Simulation summary

With r²SCAN+U shifted to the HSE06 gap, we obtain for triclinic B2 Li3 Ni1 O6 (P1̄) a real part of the refractive index at 589 nm with the electric field 37° off the b axis of 1.72, a refractive index at 589 nm for light polarized at 55° to a of 1.95 and a refractive index at 589 nm for light polarized at 37° to a of 2.13.

With r²SCAN shifted to the HSE06 gap, we obtain for orthorhombic Cr1 N3 Sr3 (Cmcm) a refractive index at 589 nm for light polarized along a of 2.09, a refractive index n_b at 589 nm of 3.22 and an index of refraction for c-polarized light (589 nm) of 3.08.

Calculations on Rb2K3IrO6 (C2/m) with r²SCAN shifted to the HSE06 gap yield a refractive index (589 nm, 36° from c) of 1.65, a real part of the refractive index at 589 nm with the electric field 32° off the b axis of 2.21 and a refractive index at 589 nm for light polarized at 46° to a of 2.49.

Calculations on tetragonal Cr1 Fe1 Mn1 O4 (P4₁22) with r²SCAN+U shifted to the HSE06 gap yield a RI at 589 nm (polarization ⊥ c) of 2.37 and an index of refraction for c-polarized light (589 nm) of 2.39.

Calculations on monoclinic O8 Sb3 Ta1 (Pc) with r²SCAN shifted to the HSE06 gap yield a refractive index at 589 nm for light polarized along a of 2.18, a refractive index at 589 nm normal to the ab plane of 2.27 and a refractive index n_b at 589 nm of 2.30.

With r²SCAN+rVV10 shifted to the HSE06 gap, we obtain for K4La3ScS8 (R-3m) a RI at 589 nm (polarization ⊥ c) of 2.35 and an index of refraction for c-polarized light (589 nm) of 2.18.

With r²SCAN shifted to the HSE06 gap, we obtain for α-Gd₂S₃ a refractive index at 589 nm for light polarized along a of 2.92, a refractive index n_b at 589 nm of 2.93 and an index of refraction for c-polarized light (589 nm) of 2.96.

Calculations on tetragonal La4 O7 Se3 Si2 (I4₁/amd) with r²SCAN shifted to the HSE06 gap yield a RI at 589 nm (polarization ⊥ c) of 2.33 and an index of refraction for c-polarized light (589 nm) of 2.31.

With r²SCAN shifted to the HSE06 gap + SOC, we obtain for trigonal Bi1 Ga1 O8 V2 (P3̄m1) a RI at 589 nm (polarization ⊥ c) of 2.21 and an index of refraction for c-polarized light (589 nm) of 2.28.

Calculations on orthorhombic Ho1 I1 Te1 (Pmmn) with r²SCAN+rVV10 shifted to the HSE06 gap yield a refractive index at 589 nm for light polarized along a of 2.74, a refractive index n_b at 589 nm of 2.96 and an index of refraction for c-polarized light (589 nm) of 2.55.

With r²SCAN+rVV10 shifted to the HSE06 gap, we obtain for monoclinic Li1 Pu2 Rb3 Se6 (C2/m) a refractive index at 589 nm for light polarized along a of 2.73, a refractive index n_b at 589 nm of 2.74 and a refractive index at 589 nm normal to the ab plane of 2.37.

Calculations on tetragonal Li2 Na1 P1 S4 (I4̄2m) with r²SCAN shifted to the HSE06 gap yield a RI at 589 nm (polarization ⊥ c) of 2.13 and an index of refraction for c-polarized light (589 nm) of 2.09.

Calculations on monoclinic Ba2 H6 Mg1 O6 (P2₁/c) with r²SCAN shifted to the HSE06 gap yield an index of refraction at 589 nm approximately perpendicular to the bc-plane of 1.70, a refractive index n_b at 589 nm of 1.71 and a refractive index (589 nm, 7° from c) of 1.72.

Calculations on monoclinic C₁₄H₈N₂O₂ (P2₁/c) with r²SCAN+rVV10 shifted to the HSE06 gap yield a refractive index (589 nm, 15° from c) of 1.87, a refractive index n_b at 589 nm of 2.04 and a refractive index at 589 nm for light polarized at 45° to a of 2.34.

Calculations on tetragonal Fe1 O4 Ru1 (I4₁md) with r²SCAN+U shifted to the HSE06 gap yield a RI at 589 nm (polarization ⊥ c) of 3.92 and an index of refraction for c-polarized light (589 nm) of 3.72.

Calculations on monoclinic C₆H₇IO₃ (P2₁) with r²SCAN+rVV10 shifted to the HSE06 gap yield a refractive index n_b at 589 nm of 1.67, an index of refraction at 589 nm approximately perpendicular to the bc-plane of 1.75 and a refractive index (589 nm, 7° from c) of 2.19.

Calculations on olivine-type Cd2GeO4 (Pnma) with r²SCAN shifted to the HSE06 gap yield a refractive index at 589 nm for light polarized along a of 1.92, a refractive index n_b at 589 nm of 1.94 and an index of refraction for c-polarized light (589 nm) of 1.96.

Calculations on C16H14CuN8 (P21/c) with r²SCAN+rVV10 shifted to the HSE06 gap yield a refractive index n_b at 589 nm of 1.78, an index of refraction at 589 nm approximately perpendicular to the bc-plane of 1.86 and a refractive index (589 nm, 3° from c) of 2.06.

With r²SCAN shifted to the HSE06 gap, we obtain for BaLu2CuO5 (Pnma) a refractive index at 589 nm for light polarized along a of 2.12, a refractive index n_b at 589 nm of 2.12 and an index of refraction for c-polarized light (589 nm) of 2.01.

With r²SCAN shifted to the HSE06 gap, we obtain for Na2NbPN4 (I-4) a RI at 589 nm (polarization ⊥ c) of 2.27 and an index of refraction for c-polarized light (589 nm) of 2.28.

With r²SCAN shifted to the HSE06 gap, we obtain for paratellurite (TeO₂) a RI at 589 nm (polarization ⊥ c) of 2.25 and an index of refraction for c-polarized light (589 nm) of 2.37. In the lab, TeO2 (P41212) shows a refractive index of 2.3001 (alpha-TeO2 tetragonal, single crystal, at 532 nm, in the basal plane) and a refractive index of 2.4602 (paratellurite, at 532.1 nm, along c, 298 K).

With r²SCAN+rVV10 shifted to the HSE06 gap, we obtain for orthorhombic Cu1 Pu2 Rb1 Se4 (Cmcm) a refractive index at 589 nm for light polarized along a of 2.80, a refractive index n_b at 589 nm of 2.66 and an index of refraction for c-polarized light (589 nm) of 2.87.

Calculations on K2MnP2O7 (P21/c) with r²SCAN+U shifted to the HSE06 gap yield a refractive index at 589 nm normal to the ab plane of 1.61, a refractive index n_b at 589 nm of 1.63 and a refractive index at 589 nm for light polarized along a of 1.63.

With r²SCAN shifted to the HSE06 gap, we obtain for Ho2Zn(SO4)2(TeO3)2 (P-1) a refractive index (589 nm, 30° from c) of 1.79, a real part of the refractive index at 589 nm with the electric field 53° off the b axis of 1.85 and a refractive index at 589 nm for light polarized at 19° to a of 1.88.